PET-OMat-S (machine-learned potential) predicts that CoFeCrYC (Pmmm, no. 47) (under biaxial strain of -1.5% in the (001) plane) has a volume per atom of 12.3 Å^3/atom.
SevenNet-l3i5+D3(BJ) (machine-learned potential) gives C7H3F2P (P21/m, no. 11) (remark: doubtful: it relaxed to a cell whose proportions differ from the given one's by over 8%) a volume per atom of 12.4 Å^3/atom.
r2SCAN+rVV10 gives ordered Mo0.75W0.25Te2 (Imm2, no. 44) (under biaxial strain of +0.75% in the (010) plane) a volume per atom of 26.1 Å^3/atom.
PET-MAD-S 1.6 (machine-learned potential) predicts that Au2GeSe3 (Cmc21, no. 36) (remark: doubtful: it relaxed to a cell whose proportions differ from the given one's by over 8%) has a volume per atom of 27.2 Å^3/atom.
MACE-MPA-0 (machine-learned potential) predicts that AlTi2Ru6Nb3 (Immm, no. 71) has a volume per atom of 15.1 Å^3/atom.
DFT (r2SCAN) predicts that NiAs-type BeTe (P63/mmc) has a volume per atom of 19.4 Å^3/atom.
DFT (r2SCAN) predicts that PtTeO (P4/mmm, no. 123) has a volume per atom of 17.4 Å^3/atom.
hybrid DFT (HSE06) gives ordered Cd0.25Zn0.75S0.5Se0.5 (Pmm2, no. 25) a volume per atom of 22.8 Å^3/atom.
DFT (PBEsol) gives Fe3MnHf4 (P4/mmm, no. 123) (at p = 2 GPa) a volume per atom of 14.7 Å^3/atom.
Experiment gives ScSb (Fm-3m) a volume of 24.87 Å³/atom (diffraction). DFT (PBEsol) predicts that ScSb (P63/mmc, no. 194) (starting model isostructural with NiAs) has a volume per atom of 25.1 Å^3/atom.
MACE-MPA-0 (machine-learned potential) predicts that YMg2AsO6 (R3, no. 146) (R3 atomic arrangement with 100% mixed pairs) has a volume per atom of 11.3 Å^3/atom.
PET-OMAD-S+D3(BJ) (machine-learned potential) gives Na2SiMoN4 (I-4, no. 82) (under biaxial strain of +3% in the (001) plane) a volume per atom of 13.4 Å^3/atom.